Ti3Zn3C [Fd-3m, #227]
functional: r2SCAN
ΔH_f: -0.52 eV atom⁻¹

RhPt5 [C2/m], no spin
functional: r2SCAN
ΔH_f: -0.01 eV atom⁻¹

CdI2-type silicon disulfide [P-3m1, #164]
functional: AFQMC on cohesion (with the RPA's size correction)
atomisation energy per atom calculated with AFQMC: 4.27 eV atom⁻¹
relative correlation contribution to the cohesive energy: 48 %
expt.: SiS2 (Ibam): cohesive energy 4.21 eV per atom (heats of formation)

TlGaTe2 [I4/mcm]
functional: r2SCAN+rVV10
exothermicity of the O2 uptake reaction: 5.54 eV per molecule
first-step gravimetric O2 capacity: 4.5 %

Fe7Co [Im-3m]
functional: r2SCAN
largest local moment: 2.82 μB
volume magnetization μ_0M: 2.55 T
Fermi-level spin polarization magnitude: 64 %
E(lowest non-FM order) − E(FM): 181 meV per magnetic atom

BaCoF4 [Cmc21]
functional: r2SCAN
theoretical lowest direct bandgap: 1.90 eV

KLi2Cu3As2 [R-3m]
functional: r2SCAN
net spin moment: 0.00 Bohr magnetons per atom

MgIn2Se2S2 [R-3m, #166]
functional: r2SCAN+rVV10
compression modulus: 35 GPa

G-phase Zr6Co7Al16
functional: PBEsol
theoretical band gap: 0.00 eV

SmHI2 [P63/mmc, #194]
functional: rev-vdW-DF2
remark: 4f moments left out
net spin moment: 0.00 Bohr magnetons per atom

FeSi-type ruthenium monosilicide [P213, #198], start: r²SCAN
functional: G₀W₀@r2SCAN
lowest direct QP gap from one-shot GW starting from r2SCAN: 0.55 eV
difference between the direct and fundamental band gaps (G0W0 from r2SCAN): 0.11 eV
expt.: band gap 0.31 eV (activated resistivity)

Ti2TlC [P63/mmc, #194]
functional: the RPA on formation and cohesion (on r2SCAN's orbitals)
remark: from hcp Ti
compound formation energy from RPA total energies: -0.634 eV atom⁻¹

sodium hexafluoroscandate [P21/c, #14]
functional: HSE06
theoretical band gap: 9.48 eV

Ti6ON5 [C2/m]
functional: r2SCAN
ΔH_f: -2.08 eV atom⁻¹

Ba2Zr7O16 [R-3, #148]
functional: r2SCAN
cell volume per atom: 13.2 Å³/atom

KLiS [P4/nmm, #129]
functional: r2SCAN
cell volume per atom: 21.5 Å³/atom